{"formula": "SrNbSbS6", "sg": "P312", "case": "+3% uniaxial strain along [0001]", "xc": "LDA", "volume [Å³ per atom]": 24.5}
{"formula": "Ag", "sg": "Fm-3m", "xc": "PBE", "volume [Å³ per atom]": 18.0, "observed": "volume = 17.06 Å³/atom (diffraction)"}